Simulation summary

Calculations on VPt3 (Pm-3m) ((001) biaxial strain, ε = +3%) with LDA (VWN) yield a net magnetization of 0.32 μB per atom. In the lab, unstrained VPt3 (Pm-3m) shows a saturation moment per atom of 0.025 μB (4.2 K, high-field magnetization to 150 kOe).
Calculations on C14H24N2NiO15P4 (C2/c) (under an applied pressure of 1 GPa) with LDA+U yield a net magnetization of 0.03 μB per atom.
With r2SCAN, we obtain for Lu2Ni3MnGe4 (P-4m2) (remark: doubtful) a net magnetization of 0.35 μB per atom.
With TM, we obtain for NiZrGeAs (P4/nmm) ([110]–[001] shear strain: +2.25%) a net magnetization of 0.07 μB per atom.
Calculations on CrCo7 (P4/mmm) (+1.5% biaxial strain in the (001) plane) with r2SCAN yield a net magnetization of 1.88 μB per atom.
Calculations on AgRuNi2C (P4/mmm) (using the MgRuNi2C cell parameters) with r2SCAN (remark: doubtful) yield a net magnetization of 0.00 μB per atom.
Calculations on Fe5Co6Ga (Cmmm) with WC yield a net magnetization of 1.91 μB per atom.
Calculations on MnNi6Zn (P-6m2) with OFR2 yield a net magnetization of 0.78 μB per atom.
Calculations on LaNiO6Cl (P312) with HISS (remark: not the ground state) yield a net magnetization of 0.22 μB per atom.
Calculations on IrPtCo6Si4 (Pm) (+1% biaxial strain parallel to (001), zero out-of-plane strain) with PBEsol yield a net magnetization of 0.22 μB per atom.
With revTPSS, we obtain for Rb2AgRuF6 (Fm-3m) a net magnetization of 0.10 μB per atom.
With OFR2, we obtain for Fe3Al (I4/mmm) (-3% biaxial strain in the (001) plane) a net magnetization of 1.54 μB per atom. Measurements on unstrained Fe3Al (Fm-3m) find a saturation moment per atom of 1.3 μB.